We ran r²SCANh on orthorhombic CdHg2Zn2Te5 in Imm2, no. 44 (uniaxially strained by +2.25% along [100]) and found that its theoretical minimum direct band gap is 1.015 eV.
We ran HSEsol on rocksalt MgS in Fm-3m, no. 225 ([001] axis strained by -1.5%, remaining dimensions unchanged) and found that its theoretical minimum direct band gap is 4.960 eV.
In experiments on AlN (F-43m), the smallest direct gap is 5.93 eV (film, spectroscopic ellipsometry). We ran hybrid DFT (HSE06) on AlN in F-43m and found that its theoretical minimum direct band gap is 5.834 eV.
Experimentally, Si3N4 (Fd-3m) has a band gap of 5.05 eV. We ran hybrid DFT (HSE06) on β-Si3N4 and found that its theoretical minimum direct band gap is 6.023 eV.
When a sheet of Bi2ScSbSe2Te4 (+3% biaxial strain in its plane) is calculated with hybrid DFT (HSE06), the theoretical minimum direct band gap is 1.544 eV.
Experiment gives In2Ge2O7 (C2/m) a band gap of 4.43 eV. We ran PBE0@PBE on cubic In2Ge2O7 and found that its theoretical minimum direct band gap is 3.821 eV.
When tetragonal NaLaTi2O6 in I-42m, no. 121 (-1.2% equibiaxial strain in (001)) is calculated with MS2, the theoretical minimum direct band gap is 2.531 eV.
In experiments on NbNO (P21/c), the optical gap is 2.1 eV (at an unstated temperature, on a film). When tetragonal NbNO in I4_1md, no. 109 is calculated with GW (G0W0 from PBEsol), the theoretical minimum direct band gap is 2.275 eV.
We ran r²SCAN+D3(BJ) on orthorhombic AlB3N4 in Imm2, no. 44 (external pressure of 4 GPa) and found that its theoretical minimum direct band gap is 3.180 eV.
We ran PBE0@PBE on a freestanding sheet of PbO (+2% uniaxial strain along the shortest lattice vector) and found that its theoretical minimum direct band gap is 4.627 eV.
When ZnSnSb2 (I-42d) is measured, the band gap is 0.4 eV (chalcopyrite, 298 K). When ZnSnSb2 in I-42d is calculated with DFT (r2SCAN), the theoretical minimum direct band gap is 0.177 eV.
When hexagonal ordered Sn0.5Si0.5C in P6_3mc, no. 186 (-1.6% equibiaxial strain in (0001)) is calculated with HSE06@PBE, the theoretical minimum direct band gap is 3.020 eV.
When Sc2TaNbO8 in P2 (+1.2% uniaxial strain along [100]) is calculated with hybrid DFT (HSE06), the theoretical minimum direct band gap is 5.243 eV.
We ran hybrid DFT (HSE06) on orthorhombic Rb6Cl5Br in Cmmm, no. 65 and found that its theoretical minimum direct band gap is 5.866 eV.
We ran GW (G0W0 from PBE) on trigonal Mg2ZnO3 in P-3m1, no. 164 (uniaxially strained by -2% along [0001]) and found that its theoretical minimum direct band gap is 5.277 eV.
We ran hybrid DFT (HSE06) on a freestanding sheet of GeSb2STe3 and found that its theoretical minimum direct band gap is 0.744 eV.
We ran hybrid DFT (HSE06) on trigonal Ga5BAs6 in P3m1, no. 156 and found that its theoretical minimum direct band gap is 0.668 eV.
We ran HSE06@PBE on tetragonal Na2TaNbO6 in P4/m, no. 83 and found that its theoretical minimum direct band gap is 4.211 eV.
When TeMoO6 in Cmmm is calculated with DFT-PBE, the theoretical minimum direct band gap is 0.737 eV.
We ran PBE0@PBE on tetragonal GeS2 in I-42d, no. 122 (under biaxial strain of -1.5% in the (110) plane, other dimensions fixed) and found that its theoretical minimum direct band gap is 4.408 eV.
Measurements on ZnSe (F-43m) find a band gap of 2.71 eV (298 K). We ran PBE0@PBE on 4H-ZnSe in P6_3mc, no. 186 and found that its theoretical minimum direct band gap is 3.117 eV.
We ran DFT (LDA) on monoclinic ordered Si0.5Ge0.5 in P2_1/m, no. 11 (+2% equibiaxial strain in (001)) and found that its theoretical minimum direct band gap is 0.424 eV.
When monoclinic ScCu2InO4 in P2/m, no. 10 (-0.5% equibiaxial strain in (001)) is calculated with mBJ, the theoretical minimum direct band gap is 1.540 eV.
We ran DFT-PBEsol on orthorhombic AlTaO4 in Cmc2_1, no. 36 and found that its theoretical minimum direct band gap is 3.325 eV.
Experimentally, MgSiN2 (Pna21) has a smallest direct gap of 6.35 eV (film, optical transmittance). When orthorhombic MgSiN2 (+6.75% shear deformation between [010] and [001]) is calculated with HSE06+D3(BJ), the theoretical minimum direct band gap is 6.013 eV.
When HfZrO4 in P-4m2 is calculated with DFT-PBE, the theoretical minimum direct band gap is 4.391 eV.
We ran PBE0@PBE on orthorhombic ZrTeO4 in Cmmm, no. 65 and found that its theoretical minimum direct band gap is 3.356 eV.
We ran GW (G0W0 from PBE) on tetragonal ordered Sr0.5Ca0.5F2 in P4/nmm, no. 129 and found that its theoretical minimum direct band gap is 10.35 eV.
When NaZn2BO3F2 in R-3c (at 5 GPa) is calculated with PBEsol+D3, the theoretical minimum direct band gap is 3.482 eV.
We ran PBE+D3(BJ) on hexagonal WSeTe in P-6m2, no. 187 (+1.5% equibiaxial strain in (0001)) and found that its theoretical minimum direct band gap is 0.543 eV.
When hexagonal Ba4Nb2O9 in P6_3/m, no. 176 (under biaxial strain of +2.4% in the (0001) plane, other dimensions fixed) is calculated with PBE0, the theoretical minimum direct band gap is 5.888 eV.
When FeSi (P213) is measured, the smallest direct gap is 0.07 eV (cubic FeSi (B20), single crystal, 7 K, spectroscopic ellipsometry). When naquite (FeSi) is calculated with DFT-PBE, the theoretical minimum direct band gap is 0.181 eV.